Computed values

- Ta4CN3 (P2/m): MACE-MPA-0 (machine-learned potential) wavenumber of the lowest-lying optical phonon at the Brillouin zone centre (negative if imaginary) 102.7 cm-1
- AlInAg2SeS3 (P1): DFT (PBEsol) bulk modulus 65 GPa
- In2GaNaI6 (R-3): mBEEF conduction-band effective mass 1.62 m0
- PtTiSi (F-43m): DFT (PBEsol) (remark: without LO-TO splitting) maximum zone-center phonon frequency (no LO-TO splitting) 295 cm-1
- MgHg3O4 (Cmmm): r2SCAN meta-GGA average DOS within approximately ±0.4 eV of the Fermi level 0.120 states/eV per atom, highest zone-center phonon frequency of the computed cell 425.4 cm-1
- BaSi2 (P6/mmm), +1% uniaxial strain along [11-20]: DFT (PBEsol) (remark: without LO-TO splitting) maximum zone-center phonon frequency (no LO-TO splitting) 435 cm-1 [experiment: BaSi2 (orthorhombic, Pnma): highest zone-centre phonon 486 cm⁻¹ (film, Raman microscopy)]
- SnCuNi2 (I4/mmm): rev-vdW-DF2 atomic volume 13 Å3/atom [experiment: SnCuNi2 (Fm-3m): volume 13.05 Å³/atom (diffraction)]
- HfScRh2Cu2Si4 (C222): HSE06 hybrid DFT average DOS within approximately ±0.4 eV of the Fermi level 0.414 states/eV per atom
- GdPd2In (Fm-3m), +1% biaxial strain in the (001) plane: PBEsol+U+SOC magnetization M 1.8 Bohr magnetons per atom
- W6TiTa (Cmmm): DFT (PBEsol) bulk modulus 280 GPa
- Pd3VTi4 (P4/mmm): DFT (PBEsol) (remark: without LO-TO splitting) maximum zone-center phonon frequency (no LO-TO splitting) 332 cm-1
- Ni2ZrSr (P4/mmm): DFT (PBEsol) elastic constant C13 36.37 GPa, elastic constant C33 144.0 GPa, elastic constant C44 23.39 GPa, ν_H 0.293, aggregate compressional wave velocity V_P 4.379 km s⁻¹, polycrystalline shear wave velocity 2.368 km s⁻¹
- SnGe3RuP4 (P1): DFT-LDA calculated VBM–CBM gap 0.8 eV
- CoLuPO (P4/nmm): PBEsol+DMFT maximum long-time d-shell magnetic moment in the paramagnetic phase 0.262 Bohr magnetons, maximum equal-time d-shell moment 1.396 Bohr magnetons, quasiparticle mass enhancement factor m*/m_b 1.478
- La4C4S3O (Cm): MACE-MPA-0+D3(BJ) (machine-learned potential) bulk modulus 74 GPa
- CaZn2Al2 (P4/mmm): DFT (PBEsol) atomic volume 19 Å3/atom
- WLuSr2O6 (C2/m): HSE06 hybrid DFT heat of formation -2.9 eV atom⁻¹
- CuNaS (P6_3/mmc): vdW-DF2 bulk modulus 40 GPa
- TaLaAs (P4/nmm): DFT (PBEsol) elastic constant C11 128.2 GPa, elastic constant C12 143.1 GPa, elastic constant C13 55.55 GPa, elastic constant C33 137.3 GPa, elastic constant C44 42.46 GPa, direction-averaged Drude plasma frequency 3.670 eV
- CdKSbCl6 (P312): SCAN+rVV10 (remark: doubtful: it includes the strain energy of another functional's geometry) heat of formation -1.4 eV atom⁻¹
- Ca4P2IBr (P2/m): r2SCAN meta-GGA wavenumber of the lowest-lying optical phonon at the Brillouin zone centre (negative if imaginary) 56.91 cm-1
- Cd4PbTe5 (Imm2): GAM atomic volume 41 Å3/atom
- Pt2Mo-type Ni2V, under uniaxial strain of +2% in the [001] direction: r2SCAN+rVV10 average DOS within approximately ±0.2 eV of the Fermi level 0.806 states/eV per atom, mean Fermi speed 3.590 10⁵ m/s, total energy per atom referenced to zero strain 3.637 meV per atom, applied uniaxial stress (σ > 0 for tension) 5.201 GPa
- SnH4 (C2/c), at p = 1 GPa: r2SCAN+D3(BJ) wavenumber of the lowest-lying optical phonon at the Brillouin zone centre (negative if imaginary) 38.51 cm-1
- Rb2N3I (P4/mbm): TPSSh atomic volume 28 Å3/atom
- ZnCdSSe (Cm): M06-SX (remark: doubtful: it includes the strain energy of another functional's geometry) E_mix (ref. Cd2SSe and Zn2SSe, both Cm) 10.56 meV per atom
- ZnCa3O4 (Cmmm): PBE0-1/3 calculated direct gap E_g,dir 6.121 eV
- MgK2GeSe4 (I-42m), biaxial ε_∥ = +3.6%, (110) plane: RS-DDH calculated direct gap E_g,dir 3.436 eV
- Na2SnCl6 (P-31m): HSE06 hybrid DFT highest zone-center phonon frequency of the computed cell 305.6 cm-1
- ScAl2GaN4 (Pmm2): DFT (PBEsol) bulk modulus 180 GPa
- KTlF2 (R-3m): SCAN+rVV10 direction-averaged hole mass m_h (harmonic mean) 3.141 m0
- Pd2NiTi2 (Cm): PET-OMat-S (machine-learned potential) G_H 39.89 GPa, polycrystalline Young's modulus (Hill) 110.1 GPa, highest zone-center phonon frequency of the computed cell 264.0 cm-1, E_mix (ref. Ti2Ni3 and Ti2Pd3, both C2/m) 24.40 meV per atom, ν_H 0.381, aggregate compressional wave velocity V_P 4.992 km s⁻¹